Calculated properties

MACE-MPA-0 (machine-learned potential) predicts that ScGa5N6 [Cm] has a compression modulus of 151 GPa.

PBE+D3 predicts that cubic Ca3NAs (lattice fixed to that of Ca3NP) (remark: without LO-TO splitting) has an ω_max(Γ) of 382 cm-1.

PBE gives La2Ni12As7 [P-6] an E_f of -0.53 eV per atom.

r2SCAN predicts that TlNiZrF7 [Cmcm] has a largest atomic spin magnetic moment of 1.790 Bohr magnetons.

PBEsol predicts that ordered In0.2Al0.8Sb [Cm] has a cell volume per atom of 30.3 Å³/atom.

LDA gives GaIn2PAs2 [P3m1] an E_f of -0.24 eV per atom.

PBEsol predicts that GaAlO3 [Cm] ((100)-plane biaxial strain: -1.6%) has a longest O–X distance (X = first-shell neighbor) of 2.057 Å and a lattice strain Δd/d0 of the (100) planes of 1.902 %.

PBE gives Zn3S4 [Fd-3m] an E_f of -0.30 eV per atom.

PBE+U predicts that Ba2SbVO6 [I4/mmm] has an E_f of -2.71 eV per atom.

MS2 gives Ta3Nb3C2N [P3] a DOS near EF (about ±0.2 eV) of 0.331 states/eV per atom.

PET-OMat-S (machine-learned potential) predicts that rock-salt RbI has a cell volume per atom of 52.6 Å³/atom. Experiment gives RbI (Fm-3m) a volume of 49.47 Å³/atom (diffraction).

rev-vdW-DF2 gives ordered PdSe1.5S0.5 [P21] ((001)-plane biaxial strain: -0.75%) (remark: doubtful) a DOS near EF (about ±0.4 eV) of 0.222 states/eV per atom and an E_strained − E_unstrained of 0.918 meV atom⁻¹.